First-principles data

Crystal  Symmetry  Case  Method  Remark  Result  measured
SnHgCu₂Te₄  C2  -  hybrid DFT (HSE06)  -  volume per atom 30.4 Å^3/atom  -
sodium antimony disulfide (NaSbS₂)  C2/m  +3% equibiaxial strain in (001)  DFT (r2SCAN)  -  average in-plane stress (tensile positive) 2.203 GPa  -
BaAuZn2Pb  I4mm  on the lattice of BaAuZn2Ge  DFT-LDA  -  calculated E_gap 0.00 eV  -
Ti2WB2  P4/mbm  -  DFT (PBEsol)  -  B0 245 GPa  -
Zn₂MgRb₂S₄  C2/m  -  hybrid DFT (HSE06)  -  calculated E_gap 3.87 eV  -
monoclinic AgCNS  -  uniaxial strain ∥ [100]: +1.5%  N12-SX  -  calculated E_gap 3.44 eV  AgCNS (C2/c): band gap 3.4 eV (powder, nanostructure, diffuse reflectance)
copper aluminate spinel  -  uniaxially strained by +1% along [001], zero transverse strain  DFT (PBEsol)  -  calculated E_gap 0.00 eV  -
C₂HgN₂O₂  Cmce  -  rev-vdW-DF2  -  formation enthalpy 0.33 eV/atom  formation enthalpy 64.5 kcal/mol (fulminate, single crystal)
Al₃AuNb₂  R3̄m  -  MACE-MPA-0 (machine-learned potential)  -  volume per atom 16.3 Å^3/atom  -
CuNi  Pm3̄m  -  optB88-vdW  -  net magnetization 0.08 μB per atom  -
lanthanum dicarbide (LaC₂)  Fm3̄m  lattice parameters set to LaN₂ values  hybrid DFT (HSE06)  -  calculated E_gap 0.00 eV  unstrained LaC2 (tI6 (CaC2 type), I4/mmm): band gap 0 eV (a metal, no gap)
TaSr₆O₈  Fm3̄m  -1% equibiaxial strain in (001)  DFT (r2SCAN)  -  volume per atom 17.4 Å^3/atom  -
K₂TeCl₄Br₂  I4/mmm  -  OFR2  -  formation enthalpy -1.31 eV/atom  -
In₉ScCa₂  I4/mmm  -  SevenNet-l3i5 (machine-learned potential)  -  lowest Γ-point phonon frequency excluding acoustic modes (imaginary reported as negative) 21.27 cm-1  -
Bi₃InAg₂  Amm2  -  DFT (r2SCAN)  -  calculated E_gap 0.00 eV  -
kesterite Cu2CdSnSe4  I-4  -  optB86b-vdW  doubtful: it includes the strain energy of another functional's geometry  formation enthalpy -0.33 eV/atom  -